Rb2AgRhCl6 in P-3m1 by r²SCAN+rVV10 => net magnetic moment μ 0.00 μ_B/atom
La3Mg in Pm-3m, cubic, (110)-oriented surface by PBE => surface energy per unit area 0.87 J/m^2
NbSe2Br2 in P-1 by HSE06+D3 => volume 24.5 Å³/atom [lab value: volume = 26.08 Å³/atom (293 K, diffraction)]
Mo2Ga2C in P63/mmc, hexagonal by r²SCAN => Wulff-shape surface energy Σγ_hkl A_hkl/ΣA_hkl 1.74 J/m^2, area fraction of the dominant facet family in the Wulff shape 44 %, flatness of the minimum-surface-energy crystal shape 1, elongation of the crystal's equilibrium form 1.24, ECS sphericity 0.91, formation energy ΔEf for a 5 nm crystallite 0.056 eV per atom
CeCoC2 in Amm2, orthorhombic by r²SCAN => net magnetic moment μ 0.00 μ_B/atom
CsAu4Sn4 in P3m1, (0001) surface by PBE => surface energy per unit area 0.26 J/m^2
Nd6Cu16Al7 in Fm-3m, compare: mixture by RPBE against the same mixture => E_RPBE(compound) − E_RPBE(competing-phase mixture) 32 meV per atom
Ce2ReN3 in Immm, (103) surface by r²SCAN+rVV10 (remark: perhaps lowered by a distortion) => surface energy per unit area 1.94 J/m^2
CuI in F-43m by HSE06 => calculated band gap 2.79 eV [lab value: CuI (sphalerite, F-43m): band gap = 2.95 eV (298 K, direct)]
AcCuS2 in P21/c, monoclinic by r²SCAN => net magnetic moment μ 0.00 μ_B/atom
NaCu4Sb2 in R-3m by r²SCAN => volume 18.9 Å³/atom
CuAuI2 in Cmme by HSE06 => calculated Eg (direct) 2.57 eV
SrNi4Al in Cmmm, orthorhombic by r²SCAN => volume 14.8 Å³/atom
Li2Al3AsO8 in R-3m, rhombohedral, (02-21)-oriented surface by r²SCAN (remark: may be polar) => surface energy per unit area 1.73 J/m^2
Ag3TaS4 in P-43m, cubic by r²SCAN+rVV10 => ΔHf -0.52 eV per atom
Ru (10-12) twin with Nb by VASP (PBEsol) => work of separation (WoS) 6.31 J/m^2, grain boundary embrittling potency 0.027 eV per solute, segregation energy of the most weakly bound segregant -0.971 eV, dilation perpendicular to the boundary plane 0.531 Å
Cr³⁺-doped Cs2KInF6 at 4 GPa by embedded-cluster CASCI(3,5) on r²SCAN orbitals => ²E level 1.970 eV, Stokes shift energy of the ⁴T_2 level 0.348 eV, photon energy of the emitted light 1.394 eV
ReRhPd2Pt in P-3m1 by r²SCAN => volume 14.7 Å³/atom
TiNiSi-type LaPtSn in Pnma, orthorhombic by r²SCAN+rVV10 => calculated band gap 0.00 eV
Th2COF2 in P2/m, monoclinic, start: r²SCAN by GW (G₀W₀@r²SCAN) => calculated band gap 2.67 eV
BaCoN in P4/mmm, tetragonal by r²SCAN+rVV10 => ΔHf -0.56 eV per atom
S in Al41Ga7N48 by HSE (32% exact exchange) with Kumagai-Oba charge correction => ε(+/−) depth 0.219 eV, Franck-Condon ionization energy 1.35 eV
BaZnGeO4 in P63 by HSE06 => calculated band gap 4.89 eV
CuGa in C2/m by r²SCAN => crystal density 7.96 g/cm³, energy above the convex hull of competing phases 5 meV per atom, cohesive energy (E_coh) 3.47 eV per atom, DOS at the Fermi level 0.23 per eV per atom
RbNa2BO3 in Pmmn, orthorhombic by r²SCAN+U ΔSCF, scaled to measurement => lowest Eu²⁺ 4f–5d absorption energy 2.62 eV, energy of the radiative 5d → 4f transition of divalent europium 2.08 eV
HF + CF₃COOH (T = 265 °C, p = 15000 Pa) by B3LYP-D3(BJ) saddle energies with OrbMol vibrations in Eyring rates (remark: the pressure is the additive's, beside 1,000 Pa of HF) => branching fraction of the additive-assisted channel in nitride etching 0.97, log10 of the nitride etch rate in nm/min -1.23, log₁₀ of the nitride selectivity S_nitride 4.15
Ba4La2Bi3 in Fmmm, orthorhombic, (001)-oriented surface by PBE => surface energy per unit area 0.26 J/m^2
UOTe in P4/nmm, tetragonal by r²SCAN => net magnetic moment μ 0.67 μ_B/atom
RhPdIn2 in Fm-3m, cubic by r²SCAN => net magnetic moment μ 0.00 μ_B/atom
Zr8Pd4H in P-42m, tetragonal, ISPIN = 1 by r²SCAN => ΔHf -0.51 eV per atom
LiO in Fm-3m, cubic, ISPIN = 1 by PBE => volume 8.4 Å³/atom [lab value: LiO (P63/mmc): volume = 8.47 Å³/atom (diffraction)]
PbCdBr3 in R-3, rhombohedral by r²SCAN+rVV10 => volume 32.6 Å³/atom